Calculated properties

Compound; Symmetry; System; Functional; Volume [Å³/atom]; observed
PtNi2Al; I-4m2; -; r²SCAN; 12.4; -
MgSbS2I; No. 12; -; GGA-PBEsol; 24.4; -
Ni3Au2Bi; No. 187; -; HSE; 16.7; -
MgBeSn2P2As2; No. 1; +1% biaxial strain in the (001) plane; GGA-PBEsol; 23.5; -
Mg3Zn5S7Se; No. 156; -; GGA-PBEsol; 20.8; -
In2PBi; No. 156; -; HISS; 30.9; -
MgBe2Zn2Se5; No. 160; -; PBEsol+D3(BJ); 20.2; -
Mo2C; No. 164; -; OFR2; 12.4; -
SrPdP; P-6m2; -; MACE-MPA-0 (machine-learned potential); 22.2; -
KFeO3; No. 146; -; BEEF-vdW; 13.9; -
Cd2SeS; C2/m; -; r²SCAN; 21.6; -
SrMgO2; No. 152; -; rigid-ion Morse (force field); 15.8; -
Sr2CAs2BrI; No. 8; -; GGA-PBEsol; 31.4; -
CaIrFeGe2; No. 22; -; SevenNet-l3i5 (machine-learned potential); 17.6; -
BaMgInSn2; No. 119; -; HSE; 30.3; -
LaYO2Te; No. 107; -; SevenNet-l3i5 (machine-learned potential); 21.1; -
SrSiO3; No. 221; -1.5% uniaxial strain along [110]; MACE-MPA-0+D3(BJ) (machine-learned potential); 9.8; unstrained SrSiO3 (C2/c): volume = 14.87 Å³/atom (293 K, diffraction)
Bi4Se4Br3Cl; Cm; -; rVV10; 31.8; -
beta-KrF2; P42/mnm; at 1.5 GPa; r²SCAN+rVV10; 17.9; -
LaY3O6; No. 8; -; HSE; 14.2; -
zinc-blende BeSe; No. 216; -; r²SCAN; 17.2; -
CsZnBiF6; P312; -1% biaxial strain in the (10-10) plane; MACE-MPA-0 (machine-learned potential); 22.2; -
LaNi2SbC; No. 63; -; r²SCAN; 17.0; -
Li2O; No. 136; started as P42/mnm; r²SCAN; 9.4; Li2O (Fm-3m): volume = 8.18 Å³/atom (diffraction)
LiZrAsO5; No. 15; -; r²SCAN; 13.4; -
Cd4Hg2S3TeSe2; No. 8; -; SG4; 27.6; -
MgZn3Te4; No. 115; -; r²SCAN; 29.8; -
Cd2OS; Cm; -; r²SCAN+D3(BJ)-ATM; 19.9; -
GaSn3C3N; No. 6; -; GGA-PBEsol; 14.8; -
Ta5V; No. 123; -3% uniaxial strain along [110]; GGA-PBEsol; 16.8; -
Zr4FeCo; No. 97; -; PET-OMat-S (machine-learned potential); 18.6; -
Ga2AlN3; No. 156; +3% uniaxial strain along [0001]; r²SCAN; 11.3; -